DFT results

Task: estimate the PBE result for an ultrathin sheet of ordered Sb2Se1.5Te1.5 in Pm (1-layer).
Answer: theoretical lowest direct bandgap 0.973 eV

Q: What does PBE give for ordered AlP0.5Sb0.5(11-20) in R3m (10.3-Å-thick slab)?
A: The theoretical lowest direct bandgap is 0.852 eV.

Q: What does PBE0@PBE give for an ultrathin sheet of ordered In0.75Ga0.25Se0.75S0.25 in Pm (3 ML)?
A: The theoretical lowest direct bandgap is 2.107 eV.

Task: estimate the r2SCAN result for a sheet of HfTiSe4 in C2/m (3 layers) (remark: doubtful: the gap is so narrow that the bands may be crossed or inverted).
Answer: theoretical lowest direct bandgap 0.110 eV

Task: estimate the HSE06@PBE result for an ultrathin sheet of bulk Janus 3R-MoSSe (3 ML).
Answer: theoretical lowest direct bandgap 0.899 eV

Q: What does HSE06@PBE give for Al2 Ga1 P3 in P3m1?
A: The theoretical lowest direct bandgap is 2.842 eV.

Task: estimate the MS2 result for Ag3 Cl4 Li1 in C2/m.
Answer: theoretical lowest direct bandgap 1.753 eV

Task: estimate the r2SCAN+rVV10 result for alpha-quartz SiO2 in P3121.
Answer: theoretical lowest direct bandgap 6.654 eV
When SiO2 (P42/mnm) is measured, the optical gap is 8.75 eV (single crystal, 290 K, optical absorption threshold).

Q: What does PBEsol give for ordered In0.6Al0.4As(100) in Imm2 (8.4-Å-thick slab)?
A: The theoretical lowest direct bandgap is 1.122 eV.

Q: What does HSE06@PBE give for S2 Sn1(110) in I-42d (10.2-Å-thick slab)?
A: The theoretical lowest direct bandgap is 2.600 eV.
In the lab, bulk S2 Sn1 (CdI2 type, P-3m1) shows a smallest direct gap of 2.88 eV (single crystal, forbidden direct transitions, optical absorption).

Q: What does HSE06@PBE give for ordered AlP0.5As0.5(11-20) in P3m1 (4.0-Å-thick slab)?
A: The theoretical lowest direct bandgap is 3.027 eV.

Q: What does rev-vdW-DF2 give for As1 Cd1(001) in Pbca (8.0-Å-thick slab)?
A: The theoretical lowest direct bandgap is 0.746 eV.

Task: estimate the HSEsol result for the (110) surface of periclase (MgO) (18.0-Å-thick slab).
Answer: theoretical lowest direct bandgap 3.521 eV
Experiment gives bulk MgO (magnesia, Fm-3m) a band gap of 7.8 eV.

Q: What does HSEsol give for Cu1 Rb1 Te1(100) in P4/nmm (11.8-Å-thick slab)?
A: The theoretical lowest direct bandgap is 1.442 eV.

Q: What does HSE06 give for the (110) surface of diamond cubic Si in Fd-3m (9.7 Å film, hydrogen-capped)?
A: The theoretical lowest direct bandgap is 1.742 eV.
Experiment gives bulk Si (Fd-3m) a smallest direct gap of 3.4 eV (300 K).

Q: What does rev-vdW-DF2 give for an ultrathin sheet of Bi2 Ge1 Te4 in R-3m (1-layer)?
A: The theoretical lowest direct bandgap is 1.147 eV.
When bulk Bi2 Ge1 Te4 (R-3m) is measured, the band gap is 0.2 eV (0 K).